Computed values

trigonal Ba2Hf5O18Ra4Ti in P-3m1 by r2SCAN => static dielectric constant ε_0 60.2
Cs3VTe4 in Pnma, temperature: 300, mass of: Cs, mass: 39.1 by Boltzmann equation in r2SCAN+rVV10, with Cs's mass set to 39.1 => off-diagonal share of the phonon thermal conductivity at 300 K from r2SCAN Boltzmann transport with one atomic species assigned a different mass 48.00 %, four-phonon contribution to the total scattering rate of heat-carrying phonons at 300 K with one element's mass modified (BTE, r2SCAN) 27.0 %, mean free path above which phonons carry half of the heat at 300 K (Boltzmann transport equation, r²SCAN, altered mass for one element) 5.1 nm, a-axis lattice thermal conductivity κ_lat at 300 K with mass substitution on one element (r2SCAN, phonon BTE) 0.17 W/m-K, κ_L along b at 300 K (r2SCAN, phonon BTE, modified mass for one element) 0.18 W/m-K, lattice thermal conductivity along the c axis at 300 K (BTE, r2SCAN, one element's mass modified) 0.19 W/m-K
SiC in Pnnm by DD-RSH-CAM => calculated band gap E_g 3.52 eV; vs expt.: SiC (4H): band gap 3.2 eV (approximate value)
ScMgNiGa2Al10 in P4mm, (001) surface, no spin by PBEsol => surface energy per unit area 0.78 J/m²
Sr4Fe4O11 in Cmmm by r2SCAN+U => incompressibility 150 GPa
orthorhombic Ba2Se2Te2Zr in Pbam by r2SCAN+rVV10 => crystallographic density D_x 5.40 g cm⁻³, energy relative to the most stable decomposition products 36 meV/atom, crystal binding energy relative to isolated atoms 4.83 eV atom⁻¹
NiAl3 in Pnma by r2SCAN => crystallographic density D_x 4.06 g cm⁻³, energy relative to the most stable decomposition products -11 meV/atom, crystal binding energy relative to isolated atoms 4.27 eV atom⁻¹, density of states at the Fermi energy 0.28 per eV per atom; vs expt.: density 3.957 g/cm³ (X-ray)
WZ AsIn by HSE06 => calculated minimum direct band gap 0.47 eV; vs expt.: AsIn (wurtzite, P63mc): band gap 0.44 eV (nanostructure, 300 K, polarized photocurrent spectroscopy)
Mg4NiO6 in P3112, temperature: 300 by Boltzmann equation in PET-OMat, on a structure that the potential relaxed and DFT didn't => isotropic average of the lattice thermal conductivity κ_l at 300 K from MLP-based BTE calculations 5.03 W/m-K, lattice thermal conductivity along the most conductive direction at 300 K from the Boltzmann transport equation with a machine-learned potential 5.37 W/m-K, min. principal κ_L (300 K, BTE, MLIP) 4.36 W/m-K, κ_ph anisotropy ratio (max/min, 300 K, MLFF + BTE) 1.23, directionally averaged lattice thermal conductivity κ_L of the isotopically pure crystal at 300 K from the phonon BTE with an ML potential 5.10 W/m-K, mean frequency-normalised phonon linewidth at 300 K from MLIP-based Boltzmann transport 1.54 %
rhombohedral FeGaRh2O6 (iron gallium rhodium oxide) in R3 by r2SCAN+U => magnetic moment 0.00 μB/atom
NaTaSe2 in P63/mmc by r2SCAN+rVV10 => incompressibility 75 GPa
rhombohedral intermetallic Ba2Pd in R-3m by r2SCAN => crystallographic density D_x 4.55 g cm⁻³, energy relative to the most stable decomposition products -21 meV/atom, crystal binding energy relative to isolated atoms 3.18 eV atom⁻¹, density of states at the Fermi energy 0.47 per eV per atom
rhombohedral Al2Ca3Si2Te2 in R-3m by HSE06 => magnetic moment 0.00 μB/atom
Ba2SrNi3O9 in R-3c by r2SCAN+U+rVV10 => incompressibility 122 GPa
Ni3Ge2 in Pnma by r2SCAN => Δω = ω(compressed) − ω_0 of the highest Raman-active mode at 1% linear compression 18.7 1/cm
orthorhombic BeO3Si in Aem2 by a fit to the RPA's screening (on r2SCAN's bands) => range-separation parameter of the model dielectric function 1.44 Å⁻¹
tetragonal Cs4SnO4 (cesium tin oxide) in P-421c by r2SCAN => magnetic moment 0.00 μB/atom
trigonal Mg6Se7 (magnesium selenide) in P-3m1 by HSE06 => calculated minimum direct band gap 2.03 eV
(H3O)NO3 in Pna21 by r2SCAN+rVV10 => incompressibility 18 GPa
Ag3VS4 in P-43m by r2SCAN+rVV10 => E_form -0.41 eV atom⁻¹
Sc2Hf3Si3C in P63/mcm by r2SCAN, with independent particles => film k at 365 nm 2.60, film n at 365 nm 2.45
orthorhombic Cs2GaO2 (cesium gallium oxide) in Ibam by r2SCAN => crystallographic density D_x 2.44 g cm⁻³, energy relative to the most stable decomposition products 127 meV/atom, crystal binding energy relative to isolated atoms 3.46 eV atom⁻¹, density of states at the Fermi energy 0.27 per eV per atom
orthorhombic Br4O3Os2 in Pmmm by r2SCAN+rVV10 => E_form -0.65 eV atom⁻¹
orthorhombic MgPtSi (magnesium platinum silicide) in Pnma by r2SCAN => volume 16.0 A^3/atom